{"formula": "Co₃O₄", "sg": "Cmmm", "xc": "r2SCAN meta-GGA", "volume [Å³/atom]": 9.3, "expt.": "Co3O4 (Fd-3m): volume 9.37 Å³/atom (diffraction)"}
{"formula": "B₆Co₁₂Tb", "sg": "R3̄m", "xc": "r2SCAN meta-GGA", "volume [Å³/atom]": 9.8}
{"formula": "Bi₃Cd₄Cs", "sg": "P4/mmm", "xc": "r2SCAN meta-GGA", "volume [Å³/atom]": 34.3}
{"formula": "F₃FeN", "sg": "P4/mmm", "xc": "r2SCAN+U", "volume [Å³/atom]": 12.2}
{"formula": "CoCu₂S₂", "sg": "I4̄m2", "xc": "r2SCAN+rVV10", "volume [Å³/atom]": 15.2}
{"formula": "Bi₂Se₂Te", "sg": "R3̄m", "xc": "r2SCAN+D4", "volume [Å³/atom]": 31.3}
{"formula": "As₂BaCuFe", "sg": "P2₁/c", "xc": "r2SCAN meta-GGA", "volume [Å³/atom]": 21.5}
{"formula": "SbScTh", "sg": "P4/nmm", "xc": "r2SCAN+rVV10", "volume [Å³/atom]": 27.0}